Computed values

Cd4SSeTe2 [R3m], +1.5% biaxial strain in the (0001) plane by GGA-PBE -> volume 32.5 Å³/atom
rutile tin dioxide [P4_2/mnm] by MACE-MPA-0 (machine-learned potential) -> volume 12.5 Å³/atom; vs experiment: volume = 11.97 Å³/atom (diffraction)
monoclinic In2GaAl3P6 [Cm], under uniaxial strain of +1% in the [010] direction by GGA-PBEsol -> volume 22.0 Å³/atom
beta-tridymite SiO2 [P63/mmc] by GGA-PBEsol -> volume 17.4 Å³/atom; vs experiment: volume = 15.23 Å³/atom (diffraction)
2H-gallium arsenide by MACE-MPA-0 (machine-learned potential) -> volume 23.7 Å³/atom; vs experiment: GaAs (F-43m): volume = 22.59 Å³/atom (diffraction)
trigonal Ga5AlP6 [P3m1] by GFN1-xTB (tight binding) -> volume 22.4 Å³/atom
tetragonal AgCuGa2Se4 [I-4], +1% isotropic strain within the (001) plane by PET-MAD-S 1.6 (machine-learned potential) -> volume 23.5 Å³/atom
2H-tungsten diselenide, +4.5% isotropic strain within the (0001) plane by PET-OMAD-S+D3(BJ) (machine-learned potential) -> volume 20.1 Å³/atom; vs experiment: unstrained WSe2 (P63/mmc): volume = 20.26 Å³/atom (diffraction)
monoclinic Pd2MgNiO4 [C2/m] by PET-OMat-S (machine-learned potential) -> volume 11.6 Å³/atom
monoclinic SnGeTe2 [C2/m], atomic ordering with C2/m symmetry by MACE-MPA-0 (machine-learned potential) -> volume 29.8 Å³/atom
tetragonal PbBi2Te4 [I-4m2] by r²SCAN -> volume 36.5 Å³/atom
CaCdCo4O8 [F-43m], at 10 GPa by MACE-MPA-0 (machine-learned potential) -> volume 10.5 Å³/atom
monoclinic PdNi7 [P2/m], +1.5% isotropic strain within the (001) plane by MACE-MPA-0 (machine-learned potential) -> volume 11.8 Å³/atom
cubic MgBa2TeO6 [Fm-3m] by MACE-MPA-0 (machine-learned potential) -> volume 14.0 Å³/atom
rhombohedral CdZn3S2Se2 [R3m], +1.2% isotropic strain within the (11-20) plane by r2SCAN+D3(BJ) -> volume 22.5 Å³/atom
hexagonal TaSrSe2 [P-6m2] by PET-OMAD-S (machine-learned potential) -> volume 25.5 Å³/atom
tetragonal HfTaB2 [P4/mmm] by WC -> volume 12.8 Å³/atom
tetragonal HZO (HfZrO4) [P-4m2], +2.4% isotropic strain within the (100) plane by GGA-PBE -> volume 11.7 Å³/atom
tetragonal Fe13Co3 [P4/mmm] by PET-OMat-S (machine-learned potential) -> volume 11.5 Å³/atom
trigonal TlIn3N4 [P3m1] by SevenNet-0 (machine-learned potential) -> volume 16.6 Å³/atom
trigonal AgCu2Au [P3m1], -2.4% isotropic strain within the (10-10) plane by revPBE -> volume 15.3 Å³/atom
monoclinic MgZn2O3 [Cm], 44% unlike-species pairs, Cm ordering by rigid-ion Morse (force field) -> volume 11.8 Å³/atom
monoclinic YInSc5N7 [Cm] by GGA-PBE -> volume 12.2 Å³/atom
monoclinic CdZn3Te4 [Cm], -0.75% isotropic strain within the (001) plane by WC -> volume 29.9 Å³/atom